Ga2SeS in R3m, -0.5% uniaxial strain along [1-100] / r²SCAN+D3(BJ) (remark: without LO-TO splitting) / top optical phonon 350 cm⁻¹ [lab value: unstrained GaSe0.5S0.5 (alloy, layered hexagonal, P63/mmc): highest zone-centre phonon 340 cm⁻¹ (Raman spectroscopy)]
Ni2CuZn in C2/m, monoclinic, in the unit cell of Ir2CuZn / HSE06 (remark: doubtful; without LO-TO splitting) / top optical phonon 192 cm⁻¹